* trigonal K₂PdC₂ (potassium palladium carbide) (P3̄m1): G0W0 from r²SCAN G0W0 onset of fast impact ionisation for electrons 5.46 eV, computed G0W0 quasiparticle gap used in the ionisation rate calculation 2.48 eV, G0W0 quasiparticle lifetime of electrons 15 eV above the conduction band minimum 0.59 fs [expt.: optical gap = 2.55 eV (at the absorption edge's inflection point, at an unstated temperature, by diffuse reflectance, on a powder)]
* orthorhombic NiRhB (nickel rhodium boride) (Pnma), (011)-oriented surface, spin-unpolarized: r2SCAN meta-GGA surface energy σ 2.44 J m-2